Calculated properties

| Formula | Space group | Case | Method | Remark | Result | lab value |
|---|---|---|---|---|---|---|
| NaNbS₂ | P6₃/mmc | - | PET-OMAD-S (machine-learned potential) | without LO-TO splitting | highest zone-center phonon frequency 398 cm⁻¹ | - |
| Si3Ge3N8 | Pm | +1.5% biaxial strain in the (010) plane | AM05 | - | computed band gap 2.92 eV | - |
| Cs₆Co₂O₅ | P4₂/mnm | - | PBE+U | - | net magnetic moment 0.00 μB per atom | - |
| SnO₂ | P6₂22 | - | PBE | - | volume 23.2 Å³ per atom | SnO2 (P42/mnm): volume 11.92 Å³/atom (diffraction) |
| Mg₂HgIn₂Pb | Pm | - | PBEsol | - | volume 24.0 Å³ per atom | - |
| YTaO₄ | P4̄m2 | - | HSE06@PBE | - | computed band gap 4.37 eV | YTaO4 (phase not stated): optical gap 5.0 eV (luminescence excitation spectrum) |
| KZn₂BO₃Cl₂ | R32 | (0001) biaxial strain, ε = -1.6% | r2SCAN | - | computed smallest direct gap 4.718 eV | - |
| WC-type NbN | P-6m2 | - | r2SCAN | - | lattice constant a 2.953 Å; lattice constant c 2.876 Å; density 8.173 g/cm³; mean distance to the nearest neighbour 2.230 Å; shortest distance from N to its first shell of neighbours 2.230 Å; longest distance from N to its first shell of neighbours 2.230 Å | a = 2.95 Å (WC type, Nb-rich limit of homogeneity range); NbN (phase not stated): density 8 g/cm³ |